Computed values

Formula	Space group	Case	Functional	Remark	Result	measured
orthorhombic Ta₂O₅	Pmmn, No. 59	-3% biaxial strain in the (001) plane	DFT (r2SCAN)	-	cell parameter a 3.721 Å; unit cell dimension b 12.61 Å; c-axis lattice parameter 3.966 Å; ρ 7.883 g/cm3; mean nearest-neighbour distance 1.851 Å; out-of-plane strain normal to (001) 2.343 %	unstrained Ta2O5 (rhombic): density = 8.2 g/cm³
orthorhombic AgAu₂CdBa	F222, No. 22	-	DFT-PBEsol	-	cell parameter a 6.140 Å; unit cell dimension b 6.152 Å; c-axis lattice parameter 12.64 Å; ρ 10.45 g/cm3; mean nearest-neighbour distance 2.893 Å; Ag–neighbour distance averaged over the 8 closest atoms 2.945 Å	-
triclinic Hg₄Pb₂Se₃S₃	P1, No. 1	+1% biaxial strain in the (001) plane	DFT (r2SCAN)	-	cell parameter a 6.896 Å; unit cell dimension b 7.072 Å; c-axis lattice parameter 8.049 Å; ρ 7.202 g/cm3; mean nearest-neighbour distance 2.612 Å; min. S–1NN distance 2.542 Å	-
orthorhombic FeAg₂Br₄	Cmmm, No. 65	-	hybrid DFT (HSE06)	-	cell parameter a 8.442 Å; unit cell dimension b 11.63 Å; c-axis lattice parameter 3.890 Å; ρ 5.142 g/cm3; mean nearest-neighbour distance 2.729 Å; Ag–neighbour distance averaged over the 6 closest atoms 2.894 Å	-
monoclinic CuYMgAs₂	Cm, No. 8	-	DFT (r2SCAN)	-	cell parameter a 7.194 Å; unit cell dimension b 4.156 Å; c-axis lattice parameter 6.878 Å; ρ 5.275 g/cm3; mean nearest-neighbour distance 2.601 Å; As–neighbour distance averaged over the 7 closest atoms 2.729 Å	-
Mg2BN2Br	C2/c	-	hybrid DFT (HSE06)	-	cell parameter a 9.135 Å; unit cell dimension b 6.600 Å; c-axis lattice parameter 6.512 Å; ρ 2.996 g/cm3; mean nearest-neighbour distance 1.809 Å; cell angle beta (conventional cell) 109.1 °	a = 9.151, b = 6.621, c = 6.476 Å (powder diffraction, on the paper's own axes); Mg2BN2Br (monoclinic): density = 3.004 g/cm³ (powder, X-ray density)
monoclinic Pb₄STe₃	C2/m, No. 12	-0.75% uniaxial strain along [010]	DFT (r2SCAN)	-	cell parameter a 15.05 Å; unit cell dimension b 4.488 Å; c-axis lattice parameter 7.828 Å; ρ 7.936 g/cm3; mean nearest-neighbour distance 3.122 Å; min. Pb–1NN distance 3.047 Å	-
InAl3P3As	Pmm2	at 3 GPa	DFT (r2SCAN)	-	cell parameter a 3.936 Å; unit cell dimension b 3.936 Å; c-axis lattice parameter 11.14 Å; ρ 3.500 g/cm3; mean nearest-neighbour distance 2.385 Å; min. P–1NN distance 2.354 Å	-
tetragonal B₃N₂As	I4̄m2, No. 119	at 5 GPa	DFT (r2SCAN)	-	cell parameter a 2.827 Å; c-axis lattice parameter 12.08 Å; ρ 4.658 g/cm3; mean nearest-neighbour distance 1.696 Å; min. B–1NN distance 1.646 Å; maximum distance from B to its first-shell neighbors 1.647 Å	-
cubic La₂MgCa	Fm3̄m, No. 225	-	DFT (r2SCAN)	-	cell parameter a 8.246 Å; ρ 4.054 g/cm3; mean nearest-neighbour distance 3.571 Å	-
tetragonal Si₂C₃	I4̄m2, No. 119	at 5 GPa	DFT (r2SCAN)	-	cell parameter a 2.952 Å; c-axis lattice parameter 21.19 Å; ρ 3.317 g/cm3; mean nearest-neighbour distance 1.804 Å; min. Si–1NN distance 1.841 Å; maximum distance from Si to its first-shell neighbors 1.847 Å	-
orthorhombic Al₂Te₃	Imm2, No. 44	-	DFT (r2SCAN)	-	cell parameter a 4.197 Å; unit cell dimension b 12.69 Å; c-axis lattice parameter 6.149 Å; ρ 4.430 g/cm3; mean nearest-neighbour distance 2.596 Å	Al2Te3 (phase not stated): density = 4.5 g/cm³ (300 K)
orthorhombic AgRbCsSb	Ama2, No. 40	-1.5% biaxial strain in the (001) plane	DFT (r2SCAN)	-	cell parameter a 6.620 Å; unit cell dimension b 8.359 Å; c-axis lattice parameter 11.44 Å; ρ 4.699 g/cm3; mean nearest-neighbour distance 3.256 Å; min. Ag–1NN distance 2.688 Å	-
monoclinic MoF₃	C2/m, No. 12	-	r2SCAN+rVV10	-	cell parameter a 4.564 Å; unit cell dimension b 7.903 Å; c-axis lattice parameter 5.312 Å; ρ 5.540 g/cm3; mean nearest-neighbour distance 2.035 Å; cell angle beta (conventional cell) 106.8 °	MoF3 (R-3c): density = 4.64 g/cm³
LaInGaSn	Pmmm	-	DFT (r2SCAN)	-	cell parameter a 4.515 Å; unit cell dimension b 4.629 Å; c-axis lattice parameter 4.901 Å; ρ 7.168 g/cm3; mean nearest-neighbour distance 3.233 Å	-
cubic AuNi₄Yb	F4̄3m, No. 216	-	DFT-PBEsol	doubtful	cell parameter a 6.839 Å	a = 6.952 Å (MgSnCu4 type, X-ray diffraction)